First-principles data

Within HSE06+D3, SiF₄ (#15) (under biaxial strain of +1% in the (001) plane) is found to have a calculated minimum direct band gap of 10.29 eV, a strain-induced change in total energy of -0.196 meV/atom and an average in-plane stress (σxx + σyy)/2 (tensile > 0) of 0.171 GPa.
Within GW (G0W0@r2SCAN), MgCdSeTe (#160) (biaxially strained by +2% in the (10-10) plane, cell otherwise fixed) is found to have a calculated minimum direct band gap of 1.984 eV.
Within HSE06+D3(BJ), C₅H₈N₄O₄ (#9) is found to have a calculated minimum direct band gap of 5.042 eV and a hole effective mass (harmonic mean over directions) of 3.550 m₀.
Within DFT-HSE06, B3 MgTe (uniaxial [111] strain of -1.5%) is found to have a calculated minimum direct band gap of 3.203 eV, a median energy of optical transitions of 5.914 eV, a strain-induced change in total energy of 1.145 meV/atom and an applied uniaxial stress (σ > 0 for tension) of -0.718 GPa. As measured, unstrained MgTe (F-43m) has a band gap of 3.5 eV (quoted in the Experimental column of Table 1).
MgCdSe₂ (#12) (lattice fixed to that of MgPbSe₂) was studied in DFT-HSE06, where its calculated minimum direct band gap equals 1.213 eV.
Rb₂HCl (#123) was studied in DFT-HSE06, where its calculated minimum direct band gap equals 4.531 eV and its hole effective mass (harmonic mean over directions) equals 1.555 m₀.
C₁₈Br₆ (#43) (pressure: 3 GPa) was studied in GW (G0W0@PBEsol), where its calculated minimum direct band gap equals 2.201 eV.
Within r2SCAN+D3(BJ)-ATM, C6H14N2 (P21/c) (+2.25% biaxial strain in the (001) plane, other dimensions held) is found to have a calculated minimum direct band gap of 4.928 eV.
HfZr₂Pt₄Bi₄ (#121) was studied in HSEsol, where its calculated minimum direct band gap equals 1.061 eV.
wurtzstannite Cu₂ZnGeS₄ (uniaxial [010] strain of -0.8%) was studied in r2SCAN+rVV10, where its calculated minimum direct band gap equals 0.903 eV. When unstrained Cu2ZnGeS4 (Pmn21) is measured, the smallest direct gap is 2.38 eV (300 K, electrolyte electroreflectance).
CdHg₃BeTe₅ (#160) was studied in DFT-HSE06, where its calculated minimum direct band gap equals 0.533 eV.
Within TASK, Ga3N2As (R32) is found to have a calculated minimum direct band gap of 2.851 eV.